DFT results

1. Ba3Sr3Mg2 (space group Immm, No. 71): SG4 density of states within about 0.2 eV of the Fermi level 1.177 states/eV per atom
2. GeSi2O6 (space group C2/c): r2SCAN meta-GGA volume 14 Å³/atom
3. MgCd4HgTe6 (space group Cm, No. 8), neutral Te vacancy (site 6 of 6), 36-atom cell: DD-r2SCANH theoretical widest gap near the Fermi level 1.938 eV, theoretical gap between filled and empty levels 1.938 eV
4. wolframite-type ScNbO4 (space group P2/c, No. 13): HISS theoretical widest gap near the Fermi level 6.095 eV, theoretical gap between filled and empty levels 6.095 eV; vs measured: band gap = 4.8 eV (monoclinic wolframite-type, powder, UV-vis diffuse reflectance)
5. SrZn5 (space group P6/mmm, No. 191): r2SCAN meta-GGA density of states within about 0.4 eV of the Fermi level 0.361 states/eV per atom
6. Ca4AlSn3 (space group C2/c, No. 15), substitutional Na on the Ca site, 1 in 16: DFT-LDA (remark: doubtful: it includes the strain energy of another functional's geometry) substitution energy 1.0 eV
7. Ta3NbW4 (space group Pmmm), Cr substituting for Nb, 1 in 4: r2SCAN+rVV10 density of states within about 0.4 eV of the Fermi level 0.682 states/eV per atom
8. Sb6S2Se2Te5 (space group P-1, No. 2), neutral Se on the Sb site (next to 1 S), 30-atom cell: PBEsol+D3(BJ) density of states within about 0.4 eV of the Fermi level 0.176 states/eV per atom
9. orthorhombic CuGeO3 (space group Pmma), Br substituting for O (3-fold site), 1 in 18: LC-ωPBE (remark: not the ground state; doubtful) theoretical widest gap near the Fermi level 4.721 eV; vs measured: undoped CuGeO3 (orthorhombic chain germanate, Pmma): band gap = 3.5 eV (optical absorption)
10. Sc2FeCo3 (space group P63/mmc, No. 194): PBEsol+SOC theoretical band gap 0.0 eV
11. Ta5RhPt4(101) surface (space group P4/mmm, No. 123), 11.1 Å film: BLYP density of states within about 0.2 eV of the Fermi level 0.874 states/eV per atom
12. LaTiO3(001) surface (space group C2/m, No. 12), 17.5 Å film: HSE06 hybrid DFT (remark: doubtful: the gap is so narrow that the bands may be crossed or inverted) theoretical smallest direct gap 0.262 eV; vs measured: bulk LaTiO3 (Pnma): band gap = 0.1 eV (300 K, optical conductivity)
13. Cr3Ge (space group Pm-3n), Ag substituting for Cr, 1 in 24: SevenNet-0 (machine-learned potential) substitution energy 2.4 eV
14. Hf2IrSi2 (space group C2/m, No. 12), substitutional Zn on the Si site, 1 in 12: HSEsol density of states within about 0.4 eV of the Fermi level 0.236 states/eV per atom
15. Fe2Al3 (space group I4/mmm, No. 139), neutral Fe vacancy, 25-atom cell: PBEsol+DMFT largest lasting moment of a d shell in the paramagnet 0.531 μB, largest instantaneous moment of a d shell 1.718 μB
16. MgAgBi, (110) film, about 12 Å thick, with Cu for the outermost Ag: r2SCAN meta-GGA density of states within about 0.2 eV of the Fermi level 0.100 states/eV per atom
17. MnAgIn2Se4 (space group I-42m): DFT-LDA density of states within about 0.4 eV of the Fermi level 0.344 states/eV per atom, spin polarisation near the Fermi level -42.25 %, largest spin moment on one atom 4.177 μB
18. AlPSe3 (space group R3), sheet, 2 layers: r2SCAN+D3(BJ) cleavage energy 0.3 J/m2
19. CsCl-type CoAl, substitutional Ge on the Co site, 1 in 16: BEEF-vdW density of states within about 0.4 eV of the Fermi level 0.532 states/eV per atom, spin polarisation near the Fermi level 5.59 %, net spin moment of the cell 2.049 μB, largest spin moment on one atom 0.333 μB
20. Co2AgAl(11-20) surface (space group P3m1, No. 156), 5.4 Å film: PBEsol+DMFT theoretical band gap 0.0 eV
21. MgHg2Te3(010) surface (space group Cc, No. 9), 13.7 Å film: r2SCAN meta-GGA electron affinity 4.2 eV
22. WSi3O8 (space group Immm, No. 71): SOGGA volume 9 Å³/atom
23. ScMnSi (space group P4/nmm): MACE-MPA-0 (machine-learned potential) lowest optical phonon at the zone centre (negative if imaginary) 143.9 cm⁻¹
24. 2H-AlP(11-20) surface, 3.9 Å film: DFT-LDA ionization energy 6.1 eV